Calculated properties

| formula | symmetry | case | functional | remark | volume per atom [Å³/atom] | experimental value |
|---|---|---|---|---|---|---|
| B5N4As | Imm2, No. 44 | - | DFT (r2SCAN) | - | 7.2 | - |
| Sn3S2Se4 | Cm | +1.5% biaxial strain in the (001) plane | PET-OMat-S+D3(BJ) (machine-learned potential) | - | 25.2 | - |
| FeCoAl2 | Fm-3m, No. 225 | under 5 GPa | DFT (LDA) | - | 10.8 | - |
| TaGeAs | I4mm, No. 107 | - | DFT (LDA) | - | 15.9 | - |
| W3Rh2Pt | P3m1, No. 156 | - | DFT-PBEsol | - | 14.9 | - |
| SrCu2O2 | I41/amd, No. 141 | - | PET-OMAD-S (machine-learned potential) | - | 14.2 | - |
| PS | C2/c, No. 15 | under 3 GPa | HSE06+D3 | - | 20.1 | PS (C2/c) at ambient pressure: volume = 23.57 Å³/atom (diffraction) |
| IrPS | P213, No. 198 | - | DFT (LDA) | - | 14.8 | - |
| InGa2N3 | Imm2, No. 44 | - | DFT (r2SCAN) | - | 12.6 | - |
| Ca3Zn3S4Te2 | P3m1, No. 156 | - | DFT (r2SCAN) | - | 27.8 | - |
| Nb2AlSb3 | P-4m2, No. 115 | - | optB88-vdW | - | 20.9 | - |
| Rb2KTcO4 | I-4, No. 82 | under 7.5 GPa | PET-OMat-S (machine-learned potential) | - | 17.6 | - |
| HgZnSe2 | I-42d, No. 122 | under 4.5 GPa | r2SCAN+D4+SOC | - | 23.8 | - |
| YZrSb | I4/mmm, No. 139 | - | DFT-PBEsol | - | 24.3 | - |
| Ta2V4C3 | P3m1, No. 156 | - | DFT-PBEsol | - | 11.7 | - |
| CdSn2Se2Te | P3m1, No. 156 | +1.5% (0001) biaxial strain | hybrid DFT (HSE06) | - | 27.9 | - |
| Pb2BiInS5 | Cmc21, No. 36 | - | hybrid DFT (HSE06) | - | 25.7 | - |
| spinel TiS2 | - | - | DFT (LDA) | - | 17.9 | TiS2 (C2/m): volume = 39.12 Å³/atom (diffraction) |
| Ga7P2Bi2Sb3 | R3m, No. 160 | - | SevenNet-l3i5 (machine-learned potential) | - | 27.4 | - |
| kesterite-type Cu2ZnSnSe4 | - | -1% (001) biaxial strain | DFT-PBEsol | - | 22.5 | unstrained Cu2ZnSnSe4 (I-42m): volume = 22.93 Å³/atom (diffraction) |
| TaW2S2Se4 | P3m1, No. 156 | - | rVV10 | - | 20.9 | - |
| Rb2CsNbS4 | I-42m, No. 121 | - | SevenNet-0 (machine-learned potential) | doubtful: it relaxed to a cell whose proportions differ from the given one's by over 8% | 43.2 | - |
| B4PAsSb2 | Pmm2 | - | DFT (r2SCAN) | - | 15.3 | - |
| AlB2N3 | P3m1, No. 156 | -1% (11-20) biaxial strain | DFT (r2SCAN) | - | 7.3 | - |